DFT results

At the LDA level, a (001)-oriented surface of rock-salt ScN (4.5 Å thick) (remark: doubtful: it includes the strain energy of another functional's geometry) shows a specific surface energy of 1.53 J m-2.
According to GGA-PBEsol, a (112̄0)-oriented surface of HgMnTe₂ in #160 (9.1 Å thick) (remark: not the ground state) has a largest single-site spin moment (m_max) of 4.162 μ_B.
At the GGA-PBEsol level, a (100)-oriented surface of FeB-type TiSi (9.7 Å thick) shows a ⟨dNN⟩ of 2.441 angstrom, a distance between the top and bottom atomic planes of the slab of 8.065 angstrom and a shortest interatomic distance d_min of 2.366 angstrom.
At the GGA-PBEsol level, Ti₂ZrHfO₈ in #8 shows an E_form of -3.33 eV/atom.
At the PBE+D3(BJ) level, a substitutional aluminum impurity at the titanium site in MoTiS₄ in #187 (1/4 substitution) shows a lattice parameter a of 3.217 angstrom, a lattice parameter c of 11.85 angstrom, an average nearest-neighbor distance at the 6-coordinate dopant site of 2.422 angstrom and a per-atom volume change ΔV/V0 of -0.187 %.
At the vdW-DF level, a (001)-oriented surface of rutile VO₂ in #136 (4.2 Å thick) shows a net magnetic moment μ of 0.11 μB per atom.
According to MS2, Ca6As3BrCl2 in P31m (remark: doubtful) has a mh* (harmonic average over directions) of 1.028 m₀.
At the GGA-PBE level, a (100)-oriented surface of MgSiO₃ in #12 (10.4 Å thick) shows a valence band maximum below the vacuum level of 6.53 eV.
According to HSE06@PBE, a (010)-oriented surface of Al₃Ga₂P₅ in #8 (3.9 Å thick) has a valence band maximum below the vacuum level of 6.38 eV.
At the PBE+D3(BJ) level, bcc In shows a density of states N(E) averaged over approximately EF ± 0.2 eV of 0.474 states/eV per atom and a Fermi-surface average of vF of 14.51 10⁵ m/s.
According to GGA-PBE, a (010)-oriented surface of TiHfSi₂ in #11 (9.2 Å thick) (remark: doubtful: it includes the strain energy of another functional's geometry) has a specific surface energy of 1.88 J m-2.
According to WC, SnNbS₂ in #194 has a density of states N(E) averaged over approximately EF ± 0.4 eV of 0.337 states/eV per atom.
According to GGA-PBEsol, a (110)-oriented surface of rutile TiO₂ (9.7 Å thick) has a valence band maximum below the vacuum level of 7.43 eV. Experimentally, it has an ionisation energy of 8 eV ((110) face).
At the HSE06@PBE level, In₈Te₂Se₃S₃ in #156 shows a computed band gap of 0.82 eV.
At the GGA-PBE level, a neutral Al vacancy (site 2 of 8) in Al8P7As in R3m (48-atom cell) (remark: doubtful: the moment doesn't fit the electron count, so bands are partly filled on this k-mesh) shows a computed maximum gap around the Fermi energy of 0.917 eV and a computed highest occupied to lowest unoccupied eigenvalue gap of 0.000 eV.
At the GGA-PBEsol level, the (0001) surface of ZnGaAl in R-3m (13.8 Å film) shows a density of states N(E) averaged over approximately EF ± 0.2 eV of 0.342 states/eV per atom.
At the GGA-PBE level, a 2D slab of Cu₂SO shows a work function φ of 5.06 eV.
At the GGA-PBEsol level, a (0001) film of AuAg3 (about 10 Å thick, with Cu for the outermost Ag) shows a work function φ of 4.83 eV.
At the rSCAN level, MoTaN₂ in #174 (remark: doubtful: it includes the strain energy of another functional's geometry) shows an E_form of -0.80 eV/atom.
At the GGA-PBEsol level, a (010)-oriented surface of NbVO₄ in #14 (9.4 Å thick) shows a work function φ of 5.27 eV.
According to r²SCAN, a neutral vacant chromium site in CrNb₂B₂ in #127 (30-atom simulation cell, with respect to the elemental phases) (remark: doubtful: it includes the strain energy of another functional's geometry) has a defect formation energy of 2.06 eV.
According to GGA-PBEsol, a neutral vacant platinum site in PtHfSi₂ in #31 (supercell of 32 atoms) has an average displacement of first-nearest-neighbor atoms away from the defect site of -0.049 angstrom and a maximum host-atom displacement Δr_max of 0.119 angstrom.
According to vdW-DF-cx, VTi₃O₈ in #65 has a largest single-site spin moment (m_max) of 0.796 μ_B.
At the GGA-PBEsol level, a (112̄0)-oriented slab of ZnCdS₂ (~8 Å thick, indexed on the ordered crystal's axes, outermost S replaced by O) shows a ⟨dNN⟩ of 2.154 angstrom, a vertical height h between the lowest and highest atoms of 5.909 angstrom and a nearest-neighbour separation between a substitutional atom and the host film of 1.862 angstrom.
At the GGA-PBEsol level, a (001)-oriented surface of galena (PbS) (15.0 Å thick) shows a valence band maximum below the vacuum level of 4.48 eV. Experiment gives PbS (Fm-3m) an ionisation energy of 5 eV (photoemission threshold).
At the SevenNet-0 (machine-learned potential) level, TiMg₂GeO₆ in #146 shows a polycrystalline shear wave velocity of 4.208 km s⁻¹ and a θD from the mean sound velocity of 642.2 K.
At the SevenNet-l3i5 (machine-learned potential) level, a neutral vacant gallium site in Ga₂AlAs₃ in #119 (54-atom simulation cell, with respect to the elemental phases) shows a defect formation energy of 2.04 eV.
At the PET-OMat-S (machine-learned potential) level, a (110)-oriented surface of chalcopyrite GaCuSe₂ (3.9 Å thick) shows a specific surface energy of 0.27 J m-2.
At the PET-OMAD-S (machine-learned potential) level, a (110)-oriented surface of rock-salt SrTe (9.4 Å thick) shows a specific surface energy of 0.59 J m-2.
According to GGA-PBEsol, Ga₄PN₃ in #215 has a crystal density of 5.479 g/cm³, a ⟨dNN⟩ of 2.032 angstrom, a lattice parameter a of 4.742 angstrom, a mean bond length at the P site for 4-fold coordination of 2.214 angstrom and a mean bond length at the N site for 4-fold coordination of 2.006 angstrom.
According to r²SCAN, a (100)-oriented slab of TiHfO₄ (roughly 12 angstroms thick, using the ordered phase's crystallographic axes) has a CBM depth below vacuum of 3.60 eV.
At the RPBE level, neutral aluminum on the palladium site (next to 6 Al and 7 Pd) in Al₃Pd₅ in #55 (aluminum-rich, 32 atoms/cell) (remark: doubtful: it includes the strain energy of another functional's geometry) shows a defect formation energy of -0.20 eV.